With DFT-PBEsol, we obtain for Ti8C5 (R-3m, rhombohedral) ((0001) biaxial strain, ε = +3%) a DOS near EF (about ±0.4 eV) of 0.512 states/eV per atom, an energy relative to the unstrained structure of 26.87 meV/atom and a mean in-plane stress (negative in compression) of 11.39 GPa.

With LAK, we obtain for Na2CdPb (F-43m, cubic) a DOS near EF (about ±0.2 eV) of 0.141 states/eV per atom.

Calculations on Sr2AlVO6 (P4/mmm) with DFT-PBE (remark: doubtful: it includes the strain energy of another functional's geometry) yield a ΔHf of -2.78 eV/atom.

With DFT-PBE, we obtain for Li2NdMn3 (P6/mmm, hexagonal) a ΔHf of 0.29 eV/atom.

Calculations on YRe2SiC (Cmcm, orthorhombic) with LAK yield a DOS near EF (about ±0.2 eV) of 0.393 states/eV per atom.

With DFT-PBE, we obtain for Na5Cl3I2 (C2/m) (-1% biaxial strain in the (001) plane) a theoretical energy band gap of 3.46 eV.

With DFT (r2SCAN), we obtain for Pb2GeSiO8 (I-4) an electron effective mass m* of 0.13 m_0.

With HSE06@PBE, we obtain for La2LuInO6 (R3, rhombohedral) a theoretical energy band gap of 5.02 eV.

With DFT-PBEsol, we obtain for In3GaP3Sb (Pmm2, orthorhombic) (under +2.25% shear between [001] and [100]) an energy relative to the unstrained structure of 1.605 meV/atom and a shear stress τ of 0.883 GPa.

Calculations on LaBiAl2O6 (I-42m, tetragonal) with DFT (r2SCAN) yield a ΔHf of -2.99 eV/atom.

Calculations on ordered Sn2.5Ge0.5C2 (R3m, rhombohedral) with SevenNet-l3i5 (machine-learned potential) (remark: doubtful: it includes the strain energy of another functional's geometry) yield a ΔHf of 0.74 eV/atom.

Calculations on PZT 50/50 (Pb2ZrTiO6) (P4mm, tetragonal) ((001) biaxial strain, ε = -0.8%) with PET-OMAD-S+D3(BJ) (machine-learned potential) yield an atomic volume of 13.0 Å^3/atom.

With PBE+D3, we obtain for Sr2ZnP2 (Ibam, orthorhombic) an electron effective mass m* of 0.57 m_0.

With DFT (LDA), we obtain for a sheet of SnTe2 an electron work function of 5.19 eV.

Calculations on TaHfN (P31m) with DFT-PBEsol yield an atomic volume of 13.9 Å^3/atom.

With DFT (LDA), we obtain for a free-standing 2D crystal of ordered Hf0.8Zr0.2S2 a theoretical energy band gap of 0.97 eV.

With SevenNet-l3i5 (machine-learned potential), we obtain for InGa2AlS6 (R3, rhombohedral) a lowest Γ-point phonon frequency excluding acoustic modes (imaginary reported as negative) of 57.58 cm⁻¹.

With DFT-PBE, we obtain for AsAl2BN4 (Pm) (-0.75% biaxial strain in the (001) plane) an electron effective mass m* of 0.98 m_0.

With MACE-MPA-0 (machine-learned potential), we obtain for CuInSSe (I212121) (-3% biaxial strain in the (001) plane) an energy relative to the unstrained structure of 7.792 meV/atom and a mean in-plane stress (negative in compression) of -1.791 GPa.

Calculations on TaVSe5 (I4mm) with DFT-PBE yield an atomic volume of 38.1 Å^3/atom.

With SevenNet-0 (machine-learned potential), we obtain for yttrium trialuminide (YAl3) (Pm-3m, cubic) (in the unit cell of YPt3) a polycrystalline longitudinal sound velocity of 6.877 km s⁻¹, a transverse acoustic velocity vT in polycrystalline form of 3.611 km s⁻¹ and a Debye characteristic temperature from elastic data of 462.2 K.

Experimentally, Ga0.25Al0.75N (alloy, P63mc) has a band gap of 5.2 eV (film, doped, 295 K, photoluminescence). With HSE06@PBE, we obtain for ordered Ga0.25Al0.75N (P3m1, trigonal) a theoretical energy band gap of 4.71 eV.

Calculations on Ga3BSb4 (P3m1, trigonal) with DFT-PBE (remark: doubtful: it includes the strain energy of another functional's geometry) yield a ΔHf of 0.11 eV/atom.

Calculations on orthorhombic tridymite (silicon dioxide) (C2221, orthorhombic) (+1.6% [100] uniaxial strain) with DFT (r2SCAN) yield an energy relative to the unstrained structure of 0.646 meV/atom and a stress along the uniaxial loading direction (positive for tension) of 0.864 GPa.

With DFT-PBE, we obtain for Ni2In3 (P-3m1) (+2% biaxial strain in the (0001) plane) (remark: doubtful) an energy relative to the unstrained structure of 8.002 meV/atom.

With DFT-PBEsol, we obtain for GaAlNAs (Cm) (Cm order with 58% unlike pairs) an atomic volume of 16.0 Å^3/atom.

With DFT (LDA), we obtain for Ge2Ga2Te5 (P-3m1, trigonal) (+2.4% (0001) biaxial strain, out-of-plane dimension fixed) (remark: doubtful) a DOS near EF (about ±0.2 eV) of 0.357 states/eV per atom and an energy relative to the unstrained structure of 10.10 meV/atom.

With DFT (LDA), we obtain for B2 ruthenium aluminide (Pm-3m, cubic) a DOS near EF (about ±0.2 eV) of 0.757 states/eV per atom and a mean Fermi velocity ⟨vF⟩ of 5.791 10⁵ m/s.

With r²SCAN+rVV10, we obtain for GeBi2S2Te2 (I-4m2, tetragonal) (under 4 GPa) a theoretical energy band gap of 0.00 eV.

With PET-OMat-S (machine-learned potential), we obtain for Ti2Ni2GeSi3 (Pm, monoclinic) ((001) biaxial strain, ε = +1%) an atomic volume of 14.2 Å^3/atom.

With DFT-PBEsol, we obtain for LaYAl2S6 (R32) (+2.4% biaxial strain in the (0001) plane, other dimensions held) an avg. NN distance rNN of 2.495 Å, a shortest Y–X distance (X in the first shell) of 2.722 Å and a longest Y bond length in the first coordination shell of 2.722 Å.

With DFT-PBEsol, we obtain for Na3Cr3GeO8 (P2/m) (-2% uniaxial strain along [010]) a total magnetic moment per atom of 0.20 μB per atom.